At the r2SCAN+U+rVV10 level, Ti2Mn2F15 [C2] shows a calculated VBM–CBM gap of 1.49 eV.
According to DD-r2SCANH with spin-orbit coupling, CuTe2I [P21/c] has a calculated VBM–CBM gap of 1.34 eV. In experiments on it, the optical gap is 1.2 eV (single crystal, 298 K, spectral reflectance).
At the r²SCAN level, BeS [P21] shows a calculated VBM–CBM gap of 1.33 eV. In experiments on BeS (F-43m), the band gap is 5.5 eV.
According to an optimally tuned hybrid, NaSc8N4H7F20 [Pm] has a calculated VBM–CBM gap of 6.37 eV.
At the rev-vdW-DF2 level, Zr2TeI2 [R3m] shows a calculated VBM–CBM gap of 0.00 eV.
At the r²SCAN level, TiSc3N4 [Cmmm] shows a calculated VBM–CBM gap of 0.00 eV.
At the GW (G₀W₀@r2SCAN) level, Rb3Mg3CH3Br8 [Ama2] (start: r²SCAN) shows a calculated VBM–CBM gap of 6.33 eV.
At the r2SCAN+rVV10 level, Ga5Y4Ba [Pmma] shows a calculated VBM–CBM gap of 0.00 eV.
According to HSE06, SrLaSc2O5F [Cmc21] has a calculated VBM–CBM gap of 5.74 eV.
At the r²SCAN level, Os2Sc3Si3 [Cmcm] shows a calculated VBM–CBM gap of 0.00 eV.
At the HSE06 level, GdLu2Al5O12 [I4122] shows a calculated VBM–CBM gap of 6.26 eV.
According to DD-r2SCANH with spin-orbit coupling, Y3As5O12 [R3] has a calculated VBM–CBM gap of 5.87 eV.
According to HSE06, Na12Ce7O21 [P1] has a calculated VBM–CBM gap of 3.64 eV.
According to DD-RSH-CAM with spin-orbit coupling, ordered Mg0.5Zn0.5O [P4/nmm] has a calculated VBM–CBM gap of 5.51 eV. Measurements on Mg0.5Zn0.5O (alloy, P63mc) find a band gap of 4.5 eV (film).
According to evGW0, InMg14LiSeS15 [P2/m] has a calculated VBM–CBM gap of 3.66 eV.
According to HSE06, PdZn38O40 [P3m1] has a calculated VBM–CBM gap of 2.41 eV.
At the HSE06 level, CsGaTeSe [C2/c] shows a calculated VBM–CBM gap of 2.84 eV.
At the HSE06 level, CdMg2S3 [P3m1] shows a calculated VBM–CBM gap of 2.75 eV.
According to r²SCAN, TlIr8W [Cmcm] has a calculated VBM–CBM gap of 0.00 eV.
At the HSE06 level, ordered GeTe0.5S0.5 [Pmc21] shows a calculated VBM–CBM gap of 1.10 eV.
According to r²SCAN, Mn23B6 [Fm-3m] has a calculated VBM–CBM gap of 0.00 eV.
At the HSE06 level, Co3Mg13O16 [Pm-3m] shows a calculated VBM–CBM gap of 4.32 eV.
At the r²SCAN level, Cr3Si-type OsMo3 shows a calculated VBM–CBM gap of 0.00 eV. As measured, OsMo3 (Pm-3n) has a band gap of 0 eV (A15, a metal, no gap).
According to r2SCAN+rVV10, ZnCs4Se3 [P-1] has a calculated VBM–CBM gap of 2.27 eV.
At the HSE06 level, W2Ga3Na3O12 [Ia-3d] shows a calculated VBM–CBM gap of 4.17 eV.
According to HSE06, ZnNa2F4 [Fd-3m] has a calculated VBM–CBM gap of 7.23 eV.
According to r²SCAN, W2MnKO8 [P-1] has a calculated VBM–CBM gap of 1.21 eV.
According to r2SCAN+rVV10, CrNaP [P4/nmm] has a calculated VBM–CBM gap of 0.00 eV.
According to HSE06, Al2In4ZnSiP8 [P2] has a calculated VBM–CBM gap of 1.97 eV.
At the r²SCAN level, W12IrAl7O48 [P1] shows a calculated VBM–CBM gap of 0.54 eV.
According to HSE06, RuCa2Cl6 [C2/m] has a calculated VBM–CBM gap of 3.50 eV.
At the HSE06 level, Lu3TbBr6 [C2/m] (remark: 4f levels left out) shows a calculated VBM–CBM gap of 1.11 eV.